With PBE0, we obtain for AuCl4Tl (space group C2/m) a calculated smallest direct gap of 3.242 eV. In the lab, unstrained CoO (rock salt, Fm-3m) shows an ordered moment of 3.8 μB (for Co). With HSE06, we obtain for rock-salt CoO (space group Fm-3m) (+0.8% biaxial strain in the (110) plane) (remark: not the ground state) a largest spin moment on one atom of 2.707 μB. With rVV10, we obtain for GeH3Br (space group Cmc21) an electron effective mass of 0.45 m_e. With r2SCAN, we obtain for KAgHgS2 (space group C2/m) (+3% biaxial strain in the (010) plane, other dimensions held) (remark: doubtful) a hole mass (harmonic mean over directions) of 0.351 m_e. Calculations on Li2CrI4 (space group C2/m) with PBEsol yield a formation energy of -0.96 eV/atom. With LDA, we obtain for Ba2RhAu (space group R3m) (remark: doubtful: it includes the strain energy of another functional's geometry) a formation energy of -0.31 eV/atom. Calculations on AlC2Mo3 MAX phase (in the Mo3GaC2 lattice) with r2SCAN yield a bulk modulus of 233 GPa. With r2SCAN+rVV10, we obtain for BiCdLi (space group Cmcm) a volume of 23.9 Å³/atom. Calculations on PbS3V (space group Cmc21) with HSE06 yield a magnetic moment of 0.20 μB/atom. Calculations on NbRuSi (space group P-62m) with PET-MAD-S 1.6 (machine-learned potential) (remark: without LO-TO splitting) yield a highest zone-center phonon of 427 cm-1. As measured, unstrained Rh3V (Pm-3m) has a volume of 13.66 Å³/atom (diffraction). Calculations on L12 Rh3V ((001) in-plane biaxial strain of +1.6%) with r2SCAN yield a volume of 13.7 Å³/atom. With SOGGA11, we obtain for CrMn2O6Zn (space group R3) ((0001) in-plane biaxial strain of -0.75%) a largest spin moment on one atom of 3.145 μB. Calculations on PS2 (space group C2/m) with HSE06+D3 yield an electron effective mass of 0.48 m_e. With HSE06, we obtain for V7AlN2 (space group Fm-3m) a volume of 11.7 Å³/atom. Calculations on S3SeSnW (space group Pm) with rev-vdW-DF2 yield a calculated band gap of 0.00 eV. Measurements on BZr (cubic, Fm-3m) find a band gap of 0 eV (a metal, no gap). Calculations on BZr (space group Pnma) with HSE06 yield a calculated band gap of 0.00 eV.